Benchmark for nepheline (KNa3Al4Si4O16)

Density. Calculations give 2.75 g/cm³ with r2SCAN+rVV10 and 2.69 g/cm³ with r2SCAN. In the lab it is 2.619 g/cm³ (nepheline), 2.6 g/cm³ (nepheline) and 2620 kg/m³, or 2.62 g/cm³ (nepheline).

Volume. Calculations give 12.62 Å³/atom with r2SCAN+rVV10 and 12.86 Å³/atom with r2SCAN. In the lab it is 13.02 Å³/atom (diffraction).